- Au-Cu compound Au6Cu [P4/mmm, no. 123], neutral interstitial carbon atom, Cu-rich case, periodic cell with 28 atoms: hybrid DFT (HSE06) (remark: doubtful: it includes the strain energy of another functional's geometry) formation energy 4.13 eV
- gadolinium copper oxide (GdCuO3) [Pnma, no. 62], (100) surface plane, 6.2 Å thick layer: DFT (r2SCAN) largest local magnetic moment (spin contribution) 6.918 μB
- La4SnAsS2 [P2/m, no. 10], substitutional lead on the arsenic site, sublattice concentration 1/4: hybrid DFT (HSE06) substitutional energy 2.45 eV
- Sr2CuO2Cl [R-3m, no. 166], substitutional nitrogen on the oxygen site, sublattice concentration 1/8: PBEsol+U+D3 net μ_spin per cell 1 μB, largest local magnetic moment (spin contribution) 0.530 μB
- magnesium vanadium oxide (MgVO3) [Cmcm, no. 63], substitutional manganese on the vanadium site, sublattice concentration 1/8: DFT (PBEsol) calculated energy gap between occupied and unoccupied states 0.000 eV
- Ca3SiO [Imma, no. 74], substitutional sulfur on the oxygen site, doped with 25% sulfur: B3LYP calculated width of the largest electronic gap close to E_F 1.695 eV, calculated energy gap between occupied and unoccupied states 1.695 eV [measured: undoped Ca3SiO (Imma): band gap = 0.87 eV (powder, diffuse reflectance)]
- tantalum niobium oxide (Ta2NbO6) [P42/mnm, no. 136], (101) surface plane, 8.6 Å thick layer: DFT (r2SCAN) CBM depth below vacuum 4.62 eV
- HgIn2PbCl4 [C2/m], Sn substituting for In, 1 in 6: hybrid DFT (HSE06) substitutional energy 1.40 eV
- BeCdSSe [P3m1]: r2SCAN+rVV10 (remark: doubtful: it includes the strain energy of another functional's geometry) formation enthalpy -0.74 eV atom⁻¹
- Rb2RhF6 [P-3m1], (11-20) surface, 5.9 Å film: DFT (PBEsol) largest local magnetic moment (spin contribution) 0.572 μB
- Ta4AlS8 [F-43m], V substituting for Ta, 25% V: hybrid DFT (HSE06) density of states within about 0.4 eV of the Fermi energy 0.330 states/eV per atom
- PtBi2 [Pnnm], (001) surface, 10.4 Å film: DFT (PBEsol) (remark: doubtful) density of states within about 0.2 eV of the Fermi energy 0.500 states/eV per atom